rhombohedral CuAgCo₂ in R3m, No. 160, (0001) in-plane biaxial strain of +2% by GGA-PBEsol => average volume per atom 13 Å³ per atom
orthorhombic ZnCuMg in Imma, No. 74 by PET-MAD-S 1.6 (machine-learned potential) => average volume per atom 15 Å³ per atom
hexagonal SnBaGe₃O₉ in P6̄c2, No. 188, (101̄0) in-plane biaxial strain of +2.4% by MACE-MPA-0 (machine-learned potential) => average volume per atom 16 Å³ per atom [experiment: unstrained SnBaGe3O9 (P-6c2): volume = 15.04 Å³/atom (diffraction)]
monoclinic CoSb2 in P21/c, +0.5% uniaxial strain along [100] by PET-MAD-S 1.6 (machine-learned potential) => average volume per atom 20 Å³ per atom